{"compound": "CdHg5S6", "space_group": "Pm", "method": "AM05", "volume [Å³ per atom]": 25.6}
{"compound": "LaIrGe", "space_group": "No. 109", "method": "GGA-PBEsol", "volume [Å³ per atom]": 22.1}
{"compound": "Hf2ZrTi2N5", "space_group": "No. 8", "method": "PET-OMat-S (machine-learned potential)", "volume [Å³ per atom]": 11.0}
{"compound": "Ni11CdO16", "space_group": "No. 115", "method": "PBE+U", "volume [Å³ per atom]": 10.4}
{"compound": "Al2InBi3", "space_group": "P6/mmm", "method": "GGA-PBEsol", "volume [Å³ per atom]": 26.7}
{"compound": "Pt4GeSi3", "space_group": "Pm", "system": "+1% uniaxial strain along [010]", "method": "MACE-MPA-0 (machine-learned potential)", "volume [Å³ per atom]": 15.6}
{"compound": "SnWO5", "space_group": "No. 6", "method": "GGA-PBE", "volume [Å³ per atom]": 14.1}
{"compound": "Zr4CoAu", "space_group": "No. 97", "method": "EAM (force field)", "volume [Å³ per atom]": 20.5}
{"compound": "Zr2TiVC4", "space_group": "No. 47", "system": "+3% uniaxial strain along [100]", "method": "GGA-PBE", "volume [Å³ per atom]": 11.6}
{"compound": "Cs2SnSiO4", "space_group": "P-3m1", "method": "PW91", "volume [Å³ per atom]": 17.2}
{"compound": "Sn3PtS6Se2", "space_group": "No. 8", "system": "at 2 GPa", "method": "r²SCAN+D3(BJ)", "volume [Å³ per atom]": 21.4}
{"compound": "wurtzite copper(I) iodide", "space_group": "No. 186", "method": "PET-OMat-S (machine-learned potential)", "volume [Å³ per atom]": 27.8, "measured": "volume = 28.51 Å³/atom (diffraction)"}
{"compound": "PdMg4", "space_group": "No. 68", "method": "r²SCAN", "volume [Å³ per atom]": 21.8}
{"compound": "Al4As3Sb", "space_group": "R3m", "system": "at 2 GPa", "method": "r²SCAN", "volume [Å³ per atom]": 23.8}
{"compound": "ilmenite-type SnMnO3", "method": "DFT-LDA", "remark": "not the ground state", "volume [Å³ per atom]": 11.7, "measured": "volume = 12.02 Å³/atom (diffraction)"}
{"compound": "HfOF2", "space_group": "P4/mmm", "system": "at 3 GPa", "method": "MACE-MPA-0 (machine-learned potential)", "volume [Å³ per atom]": 16.9}
{"compound": "CsNC", "space_group": "No. 38", "method": "r²SCAN+D4", "volume [Å³ per atom]": 25.2}
{"compound": "SnPbSeTe", "space_group": "No. 123", "method": "GGA-PBEsol", "volume [Å³ per atom]": 29.9}
{"compound": "HfWO5", "space_group": "No. 107", "method": "GGA-PBEsol", "volume [Å³ per atom]": 19.2}
{"compound": "hexagonal iron telluride", "space_group": "No. 194", "system": "-1% uniaxial strain along [0001]", "method": "MACE-MPA-0 (machine-learned potential)", "volume [Å³ per atom]": 18.4, "measured": "unstrained FeTe (P63/mmc): volume = 17.67 Å³/atom (diffraction)"}
{"compound": "Y2TaNbO8", "space_group": "C222", "system": "at 3 GPa", "method": "CHGNet 0.3.0 (machine-learned potential)", "volume [Å³ per atom]": 15.0}
{"compound": "In2AlN3", "space_group": "No. 156", "system": "+1% biaxial strain in the (0001) plane", "method": "MACE-MPA-0+D3(BJ) (machine-learned potential)", "volume [Å³ per atom]": 14.1}
{"compound": "NiW", "space_group": "P4/mmm", "method": "AM05", "volume [Å³ per atom]": 12.9}
{"compound": "ordered W0.25Mo0.75N", "space_group": "No. 164", "system": "+1.5% biaxial strain in the (0001) plane", "method": "GGA-PBE", "volume [Å³ per atom]": 10.3}